Formula & Space group & System & Functional & Remark & Result & measured \\
\hline
TlAsSe2 & P21/c & - & r2SCAN & - & volume 29 Å³ per atom & volume = 27.29 Å³/atom (293 K, diffraction) \\
Ti5Co6Cu & Immm & - & r2SCAN & - & net magnetic moment 0.3 μB per atom & - \\
Sc3TeS & P21/m & - & r2SCAN & - & bulk modulus 79 GPa & - \\
Ag3AsS4 & Pmn21 & - & HSE06 & - & formation energy -0.2 eV per atom & - \\
ordered Ga0.875Al0.125P & F-43m & Mn replacing Ga & the study of a defect in HSE06 (with r2SCAN's lattice and size correction) & - & defect's acceptor level by HSE06, above the valence-band top 0.46 eV; defect's deepest level by HSE06, from the nearer band edge 0.46 eV & - \\
Cr3Ni12Zn (100) surface & P4/mmm & - & r2SCAN & - & surface energy 2.5 J/m² & - \\
Ag4Cd & I4/m & - & r2SCAN+rVV10 & - & net magnetic moment 0.0 μB per atom & - \\
Ba16Zr3Ti12WO48 & R3m & - & r2SCAN & the magnetic order is undecided & net magnetic moment 0.0 μB per atom & - \\